rhombohedral KBrCl$_{2}$ [No. 166] by PBEsol => hole mass (harmonic mean over directions) 1.638 m_e, shear modulus (Hill average) 4.30 GPa, Young's modulus (Hill average) 11.72 GPa, elastic constant C11 20.20 GPa, elastic constant C12 14.21 GPa
rhombohedral Sr$_{2}$Au$_{3}$Ge [No. 166], (0001)-plane biaxial strain: -1.5% by r²SCAN (remark: without LO-TO splitting) => highest zone-center phonon 157 cm-1
tetragonal ZrScInAl [No. 139] by vdW-DF-cx => computed band gap 0.00 eV
Ta4CoSi [I422], -1.6% uniaxial strain along [110] by r²SCAN (remark: without LO-TO splitting) => highest zone-center phonon 446 cm-1
monoclinic WTeSe$_{4}$ [No. 10] by vdW-DF3-opt2 => density of states within about 0.4 eV of the Fermi level 0.501 states/eV per atom
trigonal ZrHf$_{2}$S$_{2}$Se$_{4}$ [No. 164] by AK13 => hole mass (harmonic mean over directions) 0.362 m_e
trigonal Mg$_{2}$Hg$_{2}$Se$_{3}$Te [No. 156], (0001)-plane biaxial strain: +2% by HSE06 => volume 30.3 Å³/atom
tetragonal RuCu [No. 141] by r²SCAN => density of states within about 0.2 eV of the Fermi level 0.976 states/eV per atom, mean Fermi velocity 3.356 10⁵ m/s, Drude plasma energy (mean over directions) 5.334 eV, Drude plasma energy (in the basal plane) 5.653 eV, Drude plasma energy (along c) 4.630 eV, resistivity times mean free path, ρλ (mean over directions) 6.689 10⁻¹⁶ Ω m²
monoclinic Hf$_{2}$Zr$_{2}$Se$_{7}$Te [No. 6] by rVV10 => computed band gap 0.00 eV
monoclinic BaPb$_{4}$SnS$_{6}$ [No. 12] by WC => hole mass (harmonic mean over directions) 0.385 m_e, energy of mixing from Ba5SnS6 and Pb5SnS6 in the C2/m structure 0.849 meV/atom
c-BP by r2SCANh => volume 11.6 Å³/atom [measured: volume 11.68 Å³/atom (diffraction)]
1T-SnSe$_{2}$, (0001)-plane biaxial strain: +3% by evGW0@r2SCAN => computed band gap 1.10 eV [measured: unstrained SnSe2 (P-3m1): band gap 1.2 eV (300 K, optical absorption)]
orthorhombic BaSrCa$_{2}$O$_{4}$ [No. 65] by rigid-ion Morse (force field) => shear modulus (Hill average) 43.79 GPa, Young's modulus (Hill average) 111.5 GPa, highest zone-centre vibration of the computed cell 542.6 cm⁻¹, Poisson's ratio (Hill average) 0.272, longitudinal speed of sound in a polycrystal 5.461 km/s, transverse speed of sound in a polycrystal 3.054 km/s
tetragonal LaCu$_{2}$GaGe [No. 107], constrained to the LaRh$_{2}$GaGe lattice by r²SCAN => resistivity at 300 K 16.1 μΩ cm
tetragonal Mg$_{4}$Zn$_{3}$O$_{7}$ [No. 139], (001)-plane biaxial strain: -1.5% by r²SCAN => lattice constant a 2.945 Å, lattice constant c 30.10 Å, density 5.156 g/cm³, mean distance to the nearest neighbour 2.083 Å, shortest distance from Zn to its first shell of neighbours 2.083 Å, longest distance from Zn to its first shell of neighbours 2.216 Å
cubic K$_{2}$SnH$_{6}$ [No. 225] by r²SCAN => computed smallest direct gap 2.084 eV